Simulation summary

PBEsol predicts that tin-site indium (InSn) (next to 3 Si and 1 Sn) in Sn₃GeSi₁₂ (Cm) (substituted fraction x = 1/9) (remark: doubtful: the average over energy may be far from the value at the Fermi level itself, and can even change the other way) has a density of states within about 0.4 eV of the Fermi level of 0.113 states/eV per atom. HSE06 predicts that the (110) face of Ni₂AgAl₃ (P4/mmm) (slab thickness = 4.1 Å) (remark: doubtful) has a density of states within about 0.2 eV of the Fermi level of 0.368 states/eV per atom. HSE06 gives Ca₂LaYGa₄Si₃Ge (Cm) a formation energy of -0.59 eV/atom. HSE06 gives a neutral titanium-site vacancy (VTi) in Ti₂WMoTe₈ (P-6m2) (calculated in a cell of 48 atoms) a density of states within about 0.4 eV of the Fermi level of 0.136 states/eV per atom. r2SCAN gives a neutral silver-site vacancy (VAg) in L11 PdAg (R-3m) (calculated in a cell of 32 atoms) a mean outward shift of the defect site's first shell of neighbours of -0.042 Å and a largest shift of a host atom of 0.064 Å. HISS predicts that the (0001) surface of IrZn2Ge (P63/mmc) (4.1 Å film) has a density of states within about 0.2 eV of the Fermi level of 0.161 states/eV per atom. WC gives V₄Pd₄Ag₃Au (C2) (remark: doubtful: it includes the strain energy of another functional's geometry) an energy of mixing from VPdAu and VPdAg in the C2/c structure of -3.424 meV/atom. As measured, Nb4N5 (I4/m) has a = 6.873, c = 4.298 Å (diffraction). r2SCAN predicts that Nb4N5 (I4/m) has a lattice constant a of 6.883 Å and a lattice constant c of 4.276 Å. HSE06 gives a neutral hafnium-site vacancy (VHf) in In₂HfSe₃ (P2₁/m) (calculated in a cell of 48 atoms) a computed widest gap near the Fermi level of 0.643 eV. HSE06 gives a neutral Mn vacancy (8-fold site) in Mn4FeGe3 (P-31m) (32-atom cell) a density of states within about 0.4 eV of the Fermi level of 0.295 states/eV per atom, a spin polarisation near the Fermi level of -21.46 %, a net spin moment of the cell of 62.77 μB and a largest spin moment on one atom of 3.877 μB. WC predicts that Zn₂GeTe₄ (I-42m) has a hole mass (harmonic mean over directions) of 0.332 m_e. r2SCAN+rVV10 predicts that the (101) surface of Sr2La4Sn3O2 (I4/mmm) (9.7 Å film) (remark: doubtful: the gap is so narrow that the bands may be crossed or inverted) has a computed smallest direct gap of 0.217 eV.